Computed values

| Compound | Symmetry | measured | Method | Result |
|---|---|---|---|---|
| rhombohedral LiBi$_{3}$O$_{6}$ | No. 146 | - | r²SCANh | calculated direct band gap 3.32 eV; calculated band gap with SOC 3.07 eV; density 8.57 g/cm3; formation energy with respect to competing phases 54 meV per atom |
| orthorhombic Cu$_{2}$CdSiSe$_{4}$ | No. 31 | - | r2SCAN meta-GGA | calculated direct band gap 0.79 eV |
| orthorhombic Tl$_{2}$TiO$_{3}$ | No. 62 | - | HSE06 hybrid DFT | calculated direct band gap 2.56 eV; calculated band gap with SOC 2.47 eV; density 6.97 g/cm3; formation energy with respect to competing phases -67 meV per atom |
| CaZn2As2 | P-3m1 | density = 5.06 g/cm³ (CaAl2Si2 type, X-ray density, X-ray diffraction) | HSE06 hybrid DFT | calculated direct band gap 1.23 eV; density 5.04 g/cm3; formation energy with respect to competing phases -99 meV per atom |
| tetragonal In$_{2}$Se$_{2}$S | No. 109 | - | HSE06 hybrid DFT | calculated direct band gap 2.35 eV |
| K2Ga(CO3)(PO4) | P21/m | - | HSE06 hybrid DFT | calculated direct band gap 6.00 eV |
| tetragonal Cu$_{2}$ZnO$_{4}$ | No. 141 | - | HSE06 hybrid DFT | calculated direct band gap 2.40 eV |
| scheelite-type CaMoO$_{4}$ | - | band gap = 4.76 eV (single crystal, optical absorption edge), band gap = 4.5 eV (tetragonal scheelite, single crystal, optical absorption) | HSE06 hybrid DFT | calculated direct band gap 4.88 eV; calculated band gap with SOC 4.88 eV |
| tetragonal CuIn$_{5}$Se$_{4}$S$_{4}$ | No. 111 | - | HSE06 hybrid DFT | calculated direct band gap 1.42 eV; density 4.82 g/cm3; formation energy with respect to competing phases 18 meV per atom |
| tetragonal Ba$_{3}$Sc$_{2}$O$_{6}$ | No. 139 | - | HSE06 hybrid DFT | calculated direct band gap 3.42 eV |
| Ni3Se4O10Cl2 | C2/m | - | r²SCAN+U | calculated direct band gap 3.63 eV |
| orthorhombic ZnGaON | No. 29 | - | HSE06 hybrid DFT | calculated direct band gap 2.65 eV; density 5.88 g/cm3; formation energy with respect to competing phases 8 meV per atom |
| orthorhombic Nb$_{2}$Ni$_{3}$Se$_{8}$ | No. 55 | - | HSE06 hybrid DFT | calculated direct band gap 0.85 eV |
| corundum-type Mg$_{4}$Ta$_{2}$O$_{9}$ | No. 165 | - | HSE06 hybrid DFT | calculated direct band gap 6.03 eV; calculated band gap with SOC 5.97 eV; density 6.20 g/cm3; formation energy with respect to competing phases -28 meV per atom |
| tetragonal ordered CdSe$_{0.8}$S$_{0.2}$ | No. 82 | - | HSE06 hybrid DFT | calculated direct band gap 1.59 eV |
| orthorhombic SrB$_{4}$O$_{7}$ | No. 31 | optical gap = 10.33 eV (orthorhombic Pmn21, optical absorption edge), density = 4.01 g/cm³ (orthorhombic, single crystal) | HSE06 hybrid DFT | calculated direct band gap 9.56 eV; calculated band gap with SOC 9.18 eV; density 4.02 g/cm3; formation energy with respect to competing phases -6 meV per atom |
| tetragonal PbBi$_{2}$Nb$_{2}$O$_{9}$ | No. 139 | PbBi2Nb2O9 (Cmc21): band gap = 2.88 eV | HSE06 hybrid DFT | calculated direct band gap 3.39 eV; calculated band gap with SOC 2.38 eV |
| triclinic BiZrO$_{4}$ | No. 2 | - | HSE06 hybrid DFT | calculated direct band gap 2.11 eV; calculated band gap with SOC 2.11 eV |
| rhombohedral ordered MgSe$_{0.5}$S$_{0.5}$ | No. 166 | - | HSE06 hybrid DFT | calculated direct band gap 3.71 eV |
| CuIn2AsTe2 | I-4m2 | - | HSE06 hybrid DFT | calculated direct band gap 0.63 eV |
| tetragonal YbF$_{2}$ | No. 136 | - | HSE06 hybrid DFT | calculated direct band gap 1.41 eV |
| orthorhombic Hg$_{2}$ZnS$_{3}$ | No. 36 | - | HSE06 hybrid DFT | calculated direct band gap 1.26 eV |
| monoclinic Lu$_{2}$MoO$_{6}$ | No. 15 | - | r²SCANh | calculated direct band gap 2.99 eV; density 8.24 g/cm3; formation energy with respect to competing phases -30 meV per atom |
| In4AsP3 | I-42m | - | HSE06 hybrid DFT | calculated direct band gap 1.16 eV |